{"formula": "LaAl", "sg": "Cmcm", "xc": "DFT (r2SCAN)", "E_f [eV/atom]": -0.47}
{"formula": "delta-titanium hydride", "experimental value": "formation enthalpy = -140 kJ/mol", "xc": "r²SCAN+D4", "E_f [eV/atom]": -0.59}